crystal & symmetry & case & functional & remark & result & expt. \\
\hline
NaNbO$_{3}$ & Amm2 & - & DFT (PBEsol) & - & calculated minimum direct band gap 2.909 eV & NaNbO3 (Pbcm): smallest direct gap = 4.45 eV (295 K, spectroscopic ellipsometry) \\
alpha-Zr & P63/mmc & - & DFT (PBE) & - & mean atomic volume 23.4 Å^3/atom & volume = 23.28 Å³/atom (diffraction) \\
SnSiGe & Cm & - & DFT (PBE) & - & shortest bond length from Ge to its first coordination sphere 2.428 Å; maximum distance from Ge to its first-shell neighbors 2.686 Å & - \\
NbWMoS6 & Cm & +3% biaxial strain in the (010) plane & PBE+D3(BJ) & - & calculated energy gap 0.00 eV & - \\
zeta-Nb$_{4}$C$_{3}$ & - & - & DFT (PBE) & - & density of electronic states g(E) within roughly 0.2 eV on either side of the Fermi level 0.387 states/eV per atom & - \\
MnPtNi$_{2}$ & Pmm2 & under biaxial strain of -0.8% in the (010) plane & SevenNet-0 (machine-learned potential) & - & E$_{strained}$ − E$_{unstrained}$ 0.905 meV per atom; average in-plane stress (tensile positive) -1.474 GPa & - \\
TiMoC & P3m1 & - & DFT (PBEsol) & - & density of electronic states g(E) within roughly 0.2 eV on either side of the Fermi level 0.639 states/eV per atom; mean magnitude of the group velocity on the Fermi surface 2.066 10⁵ m/s & - \\
NiBi$_{2}$O$_{4}$ & P4$_{2}$/mbc & - & PBE+U & - & magnetic moment per atom 0.00 μB per atom & - \\
HfSiC$_{2}$ & P3m1 & under biaxial strain of +3% in the (0001) plane & DFT (PBE) & doubtful & directionally averaged hole effective mass (harmonic mean) 1.913 m_0; E$_{strained}$ − E$_{unstrained}$ 23.03 meV per atom & - \\
SrGeTeS$_{6}$ & P312 & - & HSE06@PBE & - & calculated minimum direct band gap 1.108 eV & - \\
WV$_{2}$CN$_{2}$ & Pm, no. 6 & on the lattice of Ta2WCN2 & WC & - & density of electronic states g(E) within roughly 0.2 eV on either side of the Fermi level 0.376 states/eV per atom & - \\
ordered Mg$_{0.2}$Zn$_{0.8}$O & R3m & under biaxial strain of +2% in the (10$\bar{1}$0) plane & DFT (PBEsol) & - & c lattice constant 40.19 Å; crystallographic density D$_{x}$ 5.039 g cm⁻³; average distance from each atom to its closest neighbor 1.983 Å; shortest bond length from Zn to its first coordination sphere 1.985 Å; maximum distance from Zn to its first-shell neighbors 1.995 Å; (10$\bar{1}$0) out-of-plane strain -2.201 % & - \\
Cu & - & - & DFT (PBEsol) & - & density of electronic states g(E) within roughly 0.2 eV on either side of the Fermi level 0.296 states/eV per atom; mean magnitude of the group velocity on the Fermi surface 10.98 10⁵ m/s & - \\
FePtPdNi & Pmmm & - & EAM (force field) & - & lowest optical phonon frequency at Γ (imaginary shown as negative) 117.5 cm-1 & - \\
CsCl-type CoSi & Pm$\bar{3}$m & - & PW91 & - & magnetic moment per atom 0.31 μB per atom & - \\
ordered Ge$_{0.5}$Si$_{0.5}$O$_{2}$ & F$\bar{4}$3m & - & DFT (PBE) & doubtful & directionally averaged hole effective mass (harmonic mean) 1.736 m_0 & - \\
BeGeAs2 & P3m1 & - & PET-OMAD-S (machine-learned potential) & - & E$_{f}$ -0.11 eV/atom & - \\
ZrSi$_{3}$O$_{8}$ & Fmm2 & under biaxial strain of +3% in the (100) plane & r2SCAN meta-GGA & - & E$_{strained}$ − E$_{unstrained}$ 15.69 meV per atom; average in-plane stress (tensile positive) 4.327 GPa & - \\
NiSnSb$_{2}$ & R3m & - & DFT (PBEsol) & - & density of electronic states g(E) within roughly 0.2 eV on either side of the Fermi level 0.658 states/eV per atom; mean magnitude of the group velocity on the Fermi surface 5.460 10⁵ m/s & - \\
In$_{2}$Ga$_{3}$AlN$_{6}$ & Cm & under biaxial strain of -1.5% in the (001) plane & DFT (PBEsol) & - & lattice constant a 11.88 Å; b 3.225 Å; c lattice constant 7.944 Å; crystallographic density D$_{x}$ 6.205 g cm⁻³; average distance from each atom to its closest neighbor 1.950 Å; shortest bond length from Ga to its first coordination sphere 1.927 Å & - \\
ordered InGa$_{0.5}$Al$_{0.5}$O$_{3}$ & Cm & - & MACE-MPA-0+D3(BJ) (machine-learned potential) & - & mean atomic volume 11.8 Å^3/atom & - \\
TiGe3O8 & Immm & on the lattice of SiGe3O8 & DFT (PBEsol) & - & directionally averaged hole effective mass (harmonic mean) 1.361 m_0 & - \\
ZrSi5Ge6 & P3m1 & - & DFT (PBEsol) & doubtful: the gap is so narrow that the bands may be crossed or inverted & calculated energy gap 0.03 eV & - \\
MnFeCo$_{3}$Ni$_{3}$ & Pmmm & - & r2SCAN+rVV10 & - & magnetic moment per atom 1.62 μB per atom & - \\